First-principles data

compound & space group & method & remark & result & measured \\
\hline
NiSeS & P213 & DFT (r2SCAN) & - & maximum local moment m_max 1.27 Bohr magnetons; saturation magnetization 0.00 T; magnetic energy difference ΔE = E_other − EFM (lowest-energy other order) -109 meV per magnetic atom & - \\
CoCuAl2 & Fm-3m, #225 & DFT (r2SCAN) & - & maximum local moment m_max 0.93 Bohr magnetons; saturation magnetization 0.00 T; absolute spin polarisation at the Fermi level 0.0 %; magnetic energy difference ΔE = E_other − EFM (lowest-energy other order) -42 meV per magnetic atom & - \\
AgO & R-3, #148 & DFT (r2SCAN) & the magnetic order is undecided & maximum local moment m_max 0.10 Bohr magnetons; saturation magnetization 0.02 T; absolute spin polarisation at the Fermi level 15 %; magnetic energy difference ΔE = E_other − EFM (lowest-energy other order) 0.0 meV per magnetic atom & - \\
Sc7P3 & P63mc & DFT (r2SCAN) & - & maximum local moment m_max 0.15 Bohr magnetons; saturation magnetization 0.06 T; absolute spin polarisation at the Fermi level 28 %; magnetic energy difference ΔE = E_other − EFM (lowest-energy other order) 15 meV per magnetic atom & - \\
Sc6CoTe2 & P-62m & r2SCAN+rVV10 & the magnetic order is undecided & maximum local moment m_max 0.81 Bohr magnetons; saturation magnetization 0.10 T; absolute spin polarisation at the Fermi level 11 %; magnetic energy difference ΔE = E_other − EFM (lowest-energy other order) 3 meV per magnetic atom & - \\
La3YSb2 & P-4m2, #115 & DFT (r2SCAN) & the magnetic order is undecided & maximum local moment m_max 0.13 Bohr magnetons; saturation magnetization 0.02 T; absolute spin polarisation at the Fermi level 5 %; magnetic energy difference ΔE = E_other − EFM (lowest-energy other order) 1 meV per magnetic atom & - \\
Ni2MnO4 & Cmmm, #65 & hybrid DFT (HSE06) & - & maximum local moment m_max 2.64 Bohr magnetons; saturation magnetization 0.49 T; magnetic energy difference ΔE = E_other − EFM (lowest-energy other order) -67 meV per magnetic atom & - \\
TiMo2Al & Fm-3m, #225 & DFT (r2SCAN) & the magnetic order is undecided & maximum local moment m_max 0.26 Bohr magnetons; saturation magnetization 0.18 T; absolute spin polarisation at the Fermi level 12 %; magnetic energy difference ΔE = E_other − EFM (lowest-energy other order) 1 meV per magnetic atom & - \\
YSc3Cu2 & P4/mmm, #123 & DFT (r2SCAN) & - & maximum local moment m_max 0.15 Bohr magnetons; saturation magnetization 0.05 T; absolute spin polarisation at the Fermi level 9 % & - \\
Ti5CoGa4 & P4/mmm & DFT (r2SCAN) & - & maximum local moment m_max 1.18 Bohr magnetons; saturation magnetization 0.07 T; absolute spin polarisation at the Fermi level 3 %; magnetic energy difference ΔE = E_other − EFM (lowest-energy other order) 0.0 meV per magnetic atom & - \\
KNi3Bi4As & P6/mmm, #191 & DFT (r2SCAN) & - & maximum local moment m_max 0.11 Bohr magnetons; saturation magnetization 0.02 T; absolute spin polarisation at the Fermi level 9 %; magnetic energy difference ΔE = E_other − EFM (lowest-energy other order) 2.4 meV per magnetic atom & - \\
LaOs3Al2 & P6/mmm & DFT (r2SCAN) & the magnetic order is undecided & maximum local moment m_max 0.54 Bohr magnetons; saturation magnetization 0.18 T; absolute spin polarisation at the Fermi level 1 %; magnetic energy difference ΔE = E_other − EFM (lowest-energy other order) 3 meV per magnetic atom & - \\
CrSI & P42/mmc & r2SCAN+rVV10 & - & maximum local moment m_max 2.84 Bohr magnetons; saturation magnetization 0.48 T; magnetic energy difference ΔE = E_other − EFM (lowest-energy other order) 6 meV per magnetic atom & - \\
Mn3ZnN & Pm-3m, #221 & DFT (PBE) & - & maximum local moment m_max 2.22 Bohr magnetons; saturation magnetization 0.00 T; absolute spin polarisation at the Fermi level 0.0 %; magnetic energy difference ΔE = E_other − EFM (lowest-energy other order) -48 meV per magnetic atom & ordered moment 0.617 μB (cubic, for Mn, 4.2 K, Mn I site) \\
TiGaPo & P4/nmm & r2SCAN+rVV10 & the magnetic order is undecided & maximum local moment m_max 0.22 Bohr magnetons; saturation magnetization 0.00 T; absolute spin polarisation at the Fermi level 0.0 %; magnetic energy difference ΔE = E_other − EFM (lowest-energy other order) 0.0 meV per magnetic atom & - \\
KMnAs & P4/nmm, #129 & r2SCAN+rVV10 & - & maximum local moment m_max 4.06 Bohr magnetons; saturation magnetization 0.00 T; magnetic energy difference ΔE = E_other − EFM (lowest-energy other order) -386 meV per magnetic atom & ordered moment 4.03 μB (powder, for Mn, 14 K, neutron diffraction) \\
Sr2CoScPO3 & P4/nmm, #129 & DFT (r2SCAN) & the magnetic order is undecided & maximum local moment m_max 0.67 Bohr magnetons; saturation magnetization 0.06 T; absolute spin polarisation at the Fermi level 35 %; magnetic energy difference ΔE = E_other − EFM (lowest-energy other order) 0.0 meV per magnetic atom & - \\
Fe7GaN8 & F-43m & DFT (r2SCAN) & - & maximum local moment m_max 3.26 Bohr magnetons; saturation magnetization 0.00 T; magnetic energy difference ΔE = E_other − EFM (lowest-energy other order) -459 meV per magnetic atom & - \\
ZrMnGe & Pnma, #62 & DFT (r2SCAN) & - & maximum local moment m_max 3.46 Bohr magnetons; saturation magnetization 0.00 T; absolute spin polarisation at the Fermi level 0.0 %; magnetic energy difference ΔE = E_other − EFM (lowest-energy other order) -47 meV per magnetic atom & - \\
shandite-type Ni3Pb2Se2 & R-3m, #166 & r2SCAN+rVV10 & the magnetic order is undecided & maximum local moment m_max 0.12 Bohr magnetons; saturation magnetization 0.03 T; absolute spin polarisation at the Fermi level 45 %; magnetic energy difference ΔE = E_other − EFM (lowest-energy other order) 1 meV per magnetic atom & - \\
TiFeCo2 & Fm-3m, #225 & DFT (r2SCAN) & - & maximum local moment m_max 3.17 Bohr magnetons; saturation magnetization 1.35 T; absolute spin polarisation at the Fermi level 56 %; magnetic energy difference ΔE = E_other − EFM (lowest-energy other order) 168 meV per magnetic atom & - \\
BiCrO3 & R3c, #161 & DFT (r2SCAN) & - & maximum local moment m_max 2.36 Bohr magnetons; saturation magnetization 0.00 T; magnetic energy difference ΔE = E_other − EFM (lowest-energy other order) -24 meV per magnetic atom & BiCrO3 (C2/c): saturation moment per atom 0.01 μB (in a saturating field, approximate weak net moment of antiferromagnet, below 120 K); BiCrO3 (monoclinic distorted perovskite, C2/c): ordered moment 2.55 μB (powder, for Cr, neutron diffraction) \\
post-perovskite NaOsO3 & - & DFT (r2SCAN) & - & maximum local moment m_max 1.17 Bohr magnetons; saturation magnetization 0.00 T; magnetic energy difference ΔE = E_other − EFM (lowest-energy other order) -95 meV per magnetic atom & NaOsO3 (perovskite, Pnma): ordered moment 1 μB (for Os) \\
4Hb-TaSe2 & - & DFT (r2SCAN) & the magnetic order is undecided & maximum local moment m_max 0.35 Bohr magnetons; saturation magnetization 0.05 T; absolute spin polarisation at the Fermi level 26 %; magnetic energy difference ΔE = E_other − EFM (lowest-energy other order) 1 meV per magnetic atom & - \\
Ti4Ag9Ga3 & P4/mmm & r2SCAN+rVV10 & the magnetic order is undecided & maximum local moment m_max 0.81 Bohr magnetons; saturation magnetization 0.00 T; absolute spin polarisation at the Fermi level 0.0 %; magnetic energy difference ΔE = E_other − EFM (lowest-energy other order) -1.4 meV per magnetic atom & - \\
L12 La3In & - & r2SCAN+rVV10 & the magnetic order is undecided & maximum local moment m_max 0.15 Bohr magnetons; saturation magnetization 0.06 T; absolute spin polarisation at the Fermi level 15 %; magnetic energy difference ΔE = E_other − EFM (lowest-energy other order) 0.0 meV per magnetic atom & - \\
Ca2Mn2AuP3 & P3m1, #156 & r2SCAN+rVV10 & - & maximum local moment m_max 3.84 Bohr magnetons; saturation magnetization 0.01 T; absolute spin polarisation at the Fermi level 42 %; magnetic energy difference ΔE = E_other − EFM (lowest-energy other order) -369.9 meV per magnetic atom & - \\
Ti3PdO & Pm-3m & r2SCAN+rVV10 & - & maximum local moment m_max 0.21 Bohr magnetons; saturation magnetization 0.17 T; absolute spin polarisation at the Fermi level 52 %; magnetic energy difference ΔE = E_other − EFM (lowest-energy other order) 10 meV per magnetic atom & - \\
Rb2CuCl4 & Cmce & optB86b-vdW & - & maximum local moment m_max 0.43 Bohr magnetons; saturation magnetization 0.00 T; magnetic energy difference ΔE = E_other − EFM (lowest-energy other order) -6 meV per magnetic atom & - \\
ZrTcAs & P-62m & DFT (r2SCAN) & the magnetic order is undecided & maximum local moment m_max 0.06 Bohr magnetons; saturation magnetization 0.02 T; absolute spin polarisation at the Fermi level 21 %; magnetic energy difference ΔE = E_other − EFM (lowest-energy other order) 0.0 meV per magnetic atom & - \\
ScTi2NbB4 & Pmm2, #25 & DFT (r2SCAN) & the magnetic order is undecided & maximum local moment m_max 0.49 Bohr magnetons; saturation magnetization 0.16 T; absolute spin polarisation at the Fermi level 24 %; magnetic energy difference ΔE = E_other − EFM (lowest-energy other order) 2 meV per magnetic atom & - \\
FeNiBe3 & Cmcm, #63 & DFT (r2SCAN) & - & maximum local moment m_max 2.02 Bohr magnetons; saturation magnetization 0.00 T; absolute spin polarisation at the Fermi level 0.0 %; magnetic energy difference ΔE = E_other − EFM (lowest-energy other order) -72 meV per magnetic atom & - \\